Q: What does r2SCAN+rVV10 give for CsTaMoSe₂S₂ (Pmm2)?
A: The volume per atom is 25 Å^3/atom.

Q: What does the study of adsorption in HSE06+D4 (starting from r2SCAN+rVV10's structures) give for the (1 0 0) face of CuInSiSe₄ (I4̄)?
A: The hydrogen adsorption energy E_ads at the HSE06-D4 level is 0.56 eV.

Q: What does DFT-r2SCAN give for reidite (zirconium orthosilicate) (I4₁/a)?
A: The volume per atom is 10 Å^3/atom.
Measurements on ZrSiO4 (I41/a) find a volume of 9.81 Å³/atom (diffraction).

Q: What does a Pourbaix diagram (r2SCAN, with tabulated energies of ions and oxides) give for calcium scandium silicate garnet (pH: 7)?
A: The energy above the Pourbaix hull at pH = 7 and E = 1.23 V is 0.07 eV atom⁻¹, the proportion of atoms other than O and H forming aqueous or gaseous species at 1.23 V and pH 7 is 50 % and the Pilling–Bedworth ratio for the O-containing solids formed at pH 7 and 1.23 V is 0.6.

Q: What does DFT-r2SCAN give for Ca₂MgScAlSiO₈ (P2₁/m)?
A: The volume per atom is 13 Å^3/atom.

Q: What does DFT-HSE06 give for MgHfN₂ (R3̄m)?
A: The computed minimum direct band gap is 3.46 eV.

Task: estimate the DFT-r2SCAN result for Cu₃Ir₄O₁₂ (Im3̄).
Answer: volume per atom 11 Å^3/atom

Q: What does r2SCAN+rVV10 give for Ba₂BeS₂F₂ (Ibam)?
A: The heat of formation is -2.9 eV atom⁻¹.

Task: estimate the DFT-r2SCAN result for a copper interstitial defect in Nb₂MoO₈ (P1).
Answer: binding energy for single-Cu insertion -1.28 eV, lattice volume expansion due to a single copper interstitial 2.4 Å^3 and Δμ_tot of the cell upon incorporation of a single Cu atom 1 μ_B

Q: What does DFT-HSE06 give for CaC₄ (Cmcm)?
A: The computed energy band gap is 0.0 eV.

Q: What does DFT-HSE06 give for B₂AsP (P3m1)?
A: The computed minimum direct band gap is 3.28 eV and the computed E_gap with SO coupling is 1.64 eV.

Q: What does DFT-r2SCAN give for Sc₄Ir₃Tl₂ (Cmmm)?
A: The heat of formation is -0.8 eV atom⁻¹.

Task: estimate the the study of a defect (r2SCAN, against HSE06's band edges) result for a hydrogen interstitial defect in Tl₈Ge₅O₁₄ (R3̄c).
Answer: E_f(defect) at E_F = (E_V + E_C)/2 for the most favorable chemical potentials 0.80 eV

Task: estimate the DFT-r2SCAN result for Cs₂AgVS₄ (Fddd).
Answer: volume per atom 31 Å^3/atom
In experiments on it, the volume is 30.87 Å³/atom (diffraction).

Q: What does r2SCAN+rVV10 give for In4SeS3 (P3m1)?
A: The heat of formation is -0.7 eV atom⁻¹.

Task: estimate the r2SCAN+rVV10 result for MgNi8Zn11Ge4 (Imm2).
Answer: bulk modulus B_0 141 GPa

Task: estimate the DFT-r2SCAN result for La₂WMoN₆ (Pc).
Answer: volume per atom 13 Å^3/atom

Task: estimate the DFT-r2SCAN result for Na4Mg2SiAs4 (I-42m).
Answer: volume per atom 23 Å^3/atom

Q: What does r2SCAN+rVV10 give for the (1 0 2) face of HgGeSe (P2₁/m)?
A: The surface energy per unit area is 0.4 J/m2.

Task: estimate the a learned potential, on a structure that the potential relaxed and DFT didn't result for LuWN₃ (Iba2).
Answer: volume of the MLFF-optimized structure without DFT optimization 12.78 Å^3/atom, formation energy from a machine-learning potential on its own relaxed structure without DFT relaxation -0.972 eV atom⁻¹ and machine-learned force field energy above the hull of competing phases (MLFF-optimised geometry, not optimised by DFT) 43 meV per atom

Task: estimate the DFT-r2SCAN result for the (201) surface of Li4Sc3Zr7Ir8Cu3Sn6Sb4 (Pm) (remark: may be polar).
Answer: surface energy per unit area 1.6 J/m2

Task: estimate the DFT-HSE06 result for monoclinic cobalt monogermanide.
Answer: computed energy band gap 0.0 eV
Experiment gives CoGe (P213) a band gap of 0 eV (metallic, no gap).

Q: What does DFT-r2SCAN give for NaSc₆Hf₂N₉ (R3m)?
A: The computed energy band gap is 0.7 eV.

Task: estimate the DFT-r2SCAN result for Mn₂FeAl₃ (P4/mmm).
Answer: volumetric mass density 5.15 g/cm^3, formation energy ΔE_cp relative to the most competing phases 17 meV per atom, cohesive energy 3.93 eV atom⁻¹ and DOS at the Fermi level 0.48 per eV per atom

Q: What does an estimate of Ce³⁺'s light (r2SCAN+U ΔSCF and a learned potential's force constants, scaled to measurement) give for LaLuI₆ (R3)?
A: The estimated Ce³⁺ 5d→4f emission energy is 3.05 eV.

Task: estimate the DFT-r2SCAN result for monoclinic MoO2 (P21/c).
Answer: volume per atom 11 Å^3/atom
Experimentally, it has a volume of 10.96 Å³/atom (diffraction).

Task: estimate the DFT-r2SCAN result for Tm₃Rh₄Ge₁₃ (Pm3̄n) (remark: 4f moments left out).
Answer: magnetic moment per atom 0.0 μ_B/atom

Task: estimate the DFT-r2SCAN result for MgMnAl₄Te₈ (P4̄).
Answer: heat of formation -0.6 eV atom⁻¹

Q: What does BEEF-vdW give for Ca₃Ag₂ (R3̄)?
A: The volumetric mass density is 3.62 g/cm^3 and the DOS at the Fermi level is 0.68 per eV per atom.

Task: estimate the DFT-r2SCAN result for the (1 2 1) face of SrPt₅Ge₂ (Immm).
Answer: work function 4.4 eV

Q: What does r2SCAN+rVV10 give for rhodium monoarsenide (Pnma)?
A: The shear modulus G is 71 GPa and the Young's modulus of elasticity is 189 GPa.

Q: What does DFT-r2SCAN give for Ni₄TiGeRe₄Te₂O₂₈ (P312)?
A: The volumetric mass density is 5.78 g/cm^3, the formation energy ΔE_cp relative to the most competing phases is 31 meV per atom and the cohesive energy is 5.15 eV atom⁻¹.